First-principles data

At the r2SCAN level, La₂Fe₁₂P₇ (Pm) shows a mean Bader charge (La) of 1.42 e, a mean Bader charge (Fe) of 0.42 e and a mean Bader charge (P) of -1.13 e.
At the r2SCAN+rVV10 level, C₈H₇N₃O (P2₁/c) shows a mean electron mass of 9.70 electron masses.
According to r2SCAN+rVV10, BaO (P63/m) has a mean Bader basin volume (Ba) of 31.2 Å³ and a mean Bader basin volume (O) of 22.6 Å³.
According to r2SCAN, Mg₆Pt₂Au (Immm) has an interband ε2 (3 eV) of 4.3 and an interband ε2 (5 eV) of 2.6.
At the r2SCAN level, AlB2-type gadolinium diboride shows a calculated band gap of 0.00 eV.
According to r2SCAN, Cu₃Zn₅ (Cmmm) has a width of hyperbolic range of 0.00 eV and a mean interband ε2 from 800 to 2500 nm of 3.1.
In experiments on Li2BaSnS4 (I-42m), the density is 3.52 g/cm³ (tetragonal, calculated from X-ray cell). According to r2SCAN, Li₂BaSnS₄ (I4̄2m) has an energy above hull of 0.0 meV/atom, a cohesive energy of 3.99 eV/atom, a density of 3.45 g/cm³ and a formation energy with spin-orbit coupling of -1.453 eV/atom.
At the r2SCAN level, NiAuGa₄ (P4/mmm) shows a field gradient Vzz (Ni) of 0.75 ×10²¹ V/m², a field gradient's asymmetry (Ni) of 0.00, a quadrupole coupling size (Ni) of 2.95 MHz, a highest NQR line (Ni) of 1.48 MHz, a field gradient Vzz (Ga) of -4.68 ×10²¹ V/m² and a field gradient's asymmetry (Ga) of 0.92.
According to r2SCAN, rubidium hexahydroxostannate (Rb₂Sn(OH)₆) (R3̄) has an electrons per atom (filled shells, O 2p) of 5.1, a band centre from the valence band top (filled shells, O 2p) of -1.80 eV, an electrons per atom (filled shells, H 1s) of 0.3 and a band centre from the valence band top (filled shells, H 1s) of -4.68 eV.
At the r2SCAN level, Sr₂Cu₄SnAs₃ (P4̄m2) shows a states at Fermi level with spin-orbit coupling of 0.32 per eV per atom.
In experiments on Ba(BF4)2 (C2/m), the volume is 12.61 Å³/atom (200 K, diffraction). At the r2SCAN level, barium tetrafluoroborate (Ba(BF₄)₂) (R3̄m) shows a volume of 12.7 Å³ per atom.
According to r2SCAN, LuBiO3 (C2/c) has a field gradient Vzz (Bi) of -51.0 ×10²¹ V/m², a field gradient's asymmetry (Bi) of 0.45, a quadrupole coupling size (Bi) of 521 MHz and a highest NQR line (Bi) of 85.4 MHz.
According to r2SCAN, ScPd₄Ga (C2/m) has an elastic constant (C44) of 63.4 GPa, an elastic constant (C55) of 41.8 GPa, an elastic constant (C66) of 68.5 GPa, an elastic constant (C15) of -0.4 GPa, an elastic constant (C25) of 7.4 GPa and an elastic constant (C35) of -11.5 GPa.
At the r2SCAN level, Mg₄RhZn (I4/mcm) shows a nearest neighbours (Mg–Rh) of 2.68 Å and a nearest neighbours (Rh–Zn) of 2.77 Å.
According to r2SCAN, SrPt₂Ga₅ (Immm) has a field gradient Vzz (Sr) of 7.10 ×10²¹ V/m², a field gradient's asymmetry (Sr) of 0.22, a quadrupole coupling size (Sr) of 52.4 MHz and a highest NQR line (Sr) of 8.70 MHz.
At the r2SCAN+rVV10 level, La₃PS₂ (Immm) shows a unscreened plasma energy of free electrons of 4.83 eV, a least unscreened plasma energy over polarisations of 4.61 eV, a lowest plasmon of 1.80 eV, a width of clear window above plasmon of 0.20 eV, a sunlight absorbed by an opaque piece of 49 % and a daylight through a 10 nm film of 80 %.